Task: estimate the PBE result for Ca2Hg2CTe [P-6].
Answer: volume 24.6 Å³ per atom

Q: What does GLLB-SC give for tetragonal sodium bismuth titanium oxide NaBiTi2O6 [P4mm, no. 99]?
A: The hole mass (harmonic mean over directions) is 0.596 m_e.

Task: estimate the r2SCAN+D3(BJ)-ATM result for monoclinic ordered CuInSe0.5S1.5 [C2, no. 5].
Answer: energy of formation -0.65 eV per atom

Q: What does PET-MAD-S 1.6 (machine-learned potential) give for orthorhombic hafnium zirconium titanium nitride HfZrTiN3 [Imm2, no. 44] ((001)-plane biaxial strain: +0.8%)?
A: The energy relative to the unstrained cell is 1.930 meV/atom and the mean in-plane stress, positive in tension is 3.432 GPa.

Task: estimate the PBEsol result for tetragonal intermetallic MnFeNi6 [P4/mmm, no. 123].
Answer: volume 10.7 Å³ per atom

Q: What does LDA give for a 2D form of copper selenide CuSe (fixed FeSe cell)?
A: The work function is 5.88 eV.

Q: What does PBE give for tetragonal ordered Cd0.5Hg0.5Se [P-4m2, no. 115]?
A: The volume is 30.2 Å³ per atom.

Task: estimate the r²SCAN result for hexagonal manganese boride MnB2 [P6/mmm, no. 191] (remark: not the ground state).
Answer: net moment 0.98 μB per atom
When it is measured, the saturation moment per atom is 0.0833 μB (AlB2 type, bulk magnetic measurements).

Task: estimate the PBEsol result for rhombohedral ordered MgSn0.5Ge0.5O3 [R3, no. 146].
Answer: energy of formation -2.18 eV per atom

Q: What does PBE+D3(BJ) give for CdI2-type SnSe2?
A: The lattice constant a is 3.842 Å, the lattice constant c is 6.009 Å, the density is 5.982 g/cm³, the mean distance to the nearest neighbour is 2.731 Å and the shortest distance from Sn to another atom is 2.731 Å.
In experiments on it, a = 3.811, c = 6.141 Å (diffraction) and the density is 6.01 g/cm³ (trigonal).

Q: What does PET-OMat-S (machine-learned potential) give for CdHgTe2 [R3m]?
A: The lowest optical phonon at the zone centre (negative if imaginary) is 24.17 cm⁻¹.

Task: estimate the MACE-MPA-0 (machine-learned potential) result for orthorhombic intermetallic Fe3Co3Pt2 [Pmmm, no. 47].
Answer: shear modulus (Hill average) 82.57 GPa, Young's modulus (Hill average) 217.3 GPa, Poisson's ratio (Hill average) 0.316, longitudinal speed of sound in a polycrystal 5.067 km/s, transverse speed of sound in a polycrystal 2.628 km/s and elastic Debye temperature 374.8 K